Ca2Mn2Bi6O13 (Pm, #6) by PBE+U → net magnetization 0.00 μB per atom
ordered Si0.5Ge0.5 (Pnma, #62), +3% uniaxial strain along [010], other dimensions held by DFT-PBE → mean nearest-neighbour distance 2.429 angstrom, min. Si–1NN distance 2.419 angstrom, maximum first-shell bond length around silicon 2.454 angstrom
Li2TaNbO6 (R-3, #148) by DFT-PBE → unit-cell parameter a 5.210 angstrom, c lattice constant 13.85 angstrom, density 5.870 g cm⁻³, mean nearest-neighbour distance 1.998 angstrom, min. Li–1NN distance 2.009 angstrom, maximum first-shell bond length around lithium 2.009 angstrom
Cs2FeCl4 (I4/mmm, #139) by SevenNet-l3i5 (machine-learned potential) → ΔHf -1.47 eV per atom
SnGeN2 (Ima2) by DFT-PBE (remark: doubtful: it includes the strain energy of another functional's geometry) → ΔHf 0.13 eV per atom
NaCl-type RbI by GW (G₀W₀@LDA) → calculated Eg^dir 5.882 eV; vs expt.: optical gap = 5.7 eV (lowest absorption peak)
M-YTaO4 (C2/c, #15) by DFT-PBEsol → mean atomic volume 12.1 Å^3/atom; vs expt.: YTaO4 (P2/c): volume = 12.21 Å³/atom (diffraction)
SrCaSnZrO6 (F-43m, #216) by MACE-MPA-0 (machine-learned potential) → mean atomic volume 14.1 Å^3/atom
ZnTe (P6_3mc, #186), +1.5% uniaxial strain along [11-20] by DFT-PBEsol → calculated bandgap 1.22 eV; vs expt.: unstrained ZnTe (F-43m): band gap = 2.3 eV (bulk)
alpha-PbF2 (Pnma, #62) by DFT-PBEsol → static εr 36.6; vs expt.: PbF2 (cubic, Fm-3m): static permittivity = 29.3
ordered In0.625Al0.375N (P1, #1) by DFT (r2SCAN) → energy relative to the C2/m ordering with 50% unlike pairs -287.8 meV per atom
ordered AlTe0.5Se0.5, atomically thin sheet, +2% biaxial strain in its plane by PBE0@PBE → calculated bandgap 3.08 eV
In4YSc3N8 (P3m1, #156) by DFT-PBEsol → mean atomic volume 15.2 Å^3/atom
Pb2BiNbO6 (Pmm2, #25) by mBJ → electron effective mass 1.77 m0
Fe2PtPd9 (P4/mmm, #123), on the lattice of Fe2PtNi9 by DFT (r2SCAN) → electronic density of states near the Fermi level (within about 0.4 eV) 0.711 states/eV per atom, electron spin polarization in an energy window around EF -23.81 %, highest spin moment of any atom 3.211 Bohr magnetons
RhCuAl4 (P4/mmm, #123), at 2.5 GPa by PW91 → electronic density of states near the Fermi level (within about 0.2 eV) 0.472 states/eV per atom
Ge4SSeTe2 (Pm) by rev-vdW-DF2 → unit-cell edge length b 4.007 angstrom, density 5.353 g cm⁻³, mean nearest-neighbour distance 2.627 angstrom, conventional-cell β 90.63 deg, min. Te–1NN distance 2.765 angstrom, maximum first-shell bond length around tellurium 2.777 angstrom
MoSeTe (P-6m2, #187), +1% biaxial strain in the (0001) plane by rSCAN → calculated Eg^dir 0.459 eV
CdO (Fm-3m) by DFT (LDA) → mean atomic volume 12.6 Å^3/atom; vs expt.: volume = 12.94 Å³/atom (diffraction)
RhCuAl2 (P2/m), on the lattice of NiCuAl2 by DFT-PBEsol → mean nearest-neighbour distance 2.525 angstrom, ⟨d⟩ from the Rh site to its 12 NNs 2.621 angstrom
InSb3Se3Te3 (R3m) by PBE0 → calculated bandgap 0.92 eV
MgGd6Si2S14 (P3, #143) by PBE+U → ΔHf -1.96 eV per atom
Sr2Ni2Al (Fdd2) by DFT-PBE → net magnetization 0.00 μB per atom
Sn4Ge3Si3 (R3m) by DFT-PBEsol → mean atomic volume 26.4 Å^3/atom